DFT results

Formula  Symmetry  Case  Functional  Result  observed
ordered In0.5Ga0.5S  R3m  -  SevenNet-0+D3(BJ) (machine-learned potential)  polycrystalline shear modulus in the Voigt-Reuss-Hill approximation 16.58 GPa; VRH Young's modulus 43.05 GPa; single-crystal elastic constant C11 85.04 GPa; single-crystal elastic constant C12 37.11 GPa; single-crystal elastic constant C13 12.26 GPa; single-crystal elastic constant C33 48.45 GPa  -
MoPbS4  Cmmm  -  r2SCAN meta-GGA  E_f -0.24 eV/atom  -
AuCuSb  P4/nmm  -  PET-OMat-S (machine-learned potential)  volume 19.1 A^3/atom  -
LaO4P  P6222  -  DFT (PBEsol)  volume 16.0 A^3/atom  LaO4P (P21/c): volume 12.66 Å³/atom (diffraction)
O2Zr  I41/amd  in the NbO2 lattice  r2SCAN meta-GGA  calculated energy band gap 3.60 eV  unstrained O2Zr (phase not stated): band gap 5.8 eV
willemite-II Si3N4  I-43d  -  PBEsol+D3  compression modulus 252 GPa  Si3N4 (P63/m): bulk modulus 270 GPa (equation of state)
ordered W0.5Mo0.5Te2  -  free-standing 2D crystal, under an in-plane biaxial strain of +1%  PW91  near-Fermi-level density of states (DOS, window half-width ≈ 0.2 eV) 0.164 states/eV per atom; strain energy E_s 3.122 meV per atom; average in-plane stress (tensile positive) 1.225 N/m  -
rutile F2Mg  -  +1.5% (001) biaxial strain  GW (G0W0 from PBE)  calculated energy band gap 11.02 eV  unstrained F2Mg (P42/mnm): optical gap 11.8 eV (single crystal)
BrHg2P  R3m  +3% (0001) biaxial strain  PBE+D3(BJ)  volume 31.0 A^3/atom  -
SnPtSe4  -  sheet  DFT (PBE)  CBM depth below vacuum 4.64 eV  -
GeN4Sn2  I-42d  -  HSE06@PBE  calculated energy band gap 1.39 eV  -
GeO3Zr  I4/m  under an applied pressure of 1.5 GPa  r2SCAN+rVV10  calculated energy band gap 1.95 eV  -